First-principles data

Q: What does HSE06 give for ZrGe2N4 (space group R3m) (+3% uniaxial strain along [0001], other dimensions held)?
A: The calculated smallest direct gap is 1.775 eV.

Q: What does HSE06@PBE give for HfZr2GeO8 (space group I-4) (+1% biaxial strain in (001), no Poisson relaxation)?
A: The calculated smallest direct gap is 6.233 eV.

Q: What does optB88-vdW give for Bi2S3 (space group R-3m) (+1.5% biaxial strain in the (0001) plane) (remark: without LO-TO splitting)?
A: The highest zone-center phonon frequency is 244 cm⁻¹.

Q: What does PET-OMat-S (machine-learned potential) give for ScHfFe4 (space group F-43m)?
A: The shear modulus (Hill average) is 69.00 GPa, the Young's modulus (Hill average) is 171.5 GPa, the elastic constant C11 is 188.8 GPa, the elastic constant C12 is 72.38 GPa and the elastic constant C44 is 77.32 GPa.

When AlAs (F-43m) is measured, the band gap is 2.17 eV (300 K, indirect).
Task: estimate the LDA result for wurtzite AlAs (space group P63mc).
Answer: calculated band gap 1.71 eV

In the lab, TlSe (I4/mcm) shows a volume of 28.02 Å³/atom (diffraction).
Q: What does PBE give for TlSe (space group Pm-3m)?
A: The volume is 26.5 Å³ per atom.

Q: What does HSE06 give for ordered Ga0.125Al0.875P (space group Pm) (uniaxial [010] strain of +2%, laterally clamped)?
A: The calculated band gap is 2.38 eV.

Q: What does PBEsol give for ScVMnCo (space group P4mm)?
A: The formation energy is -0.18 eV per atom.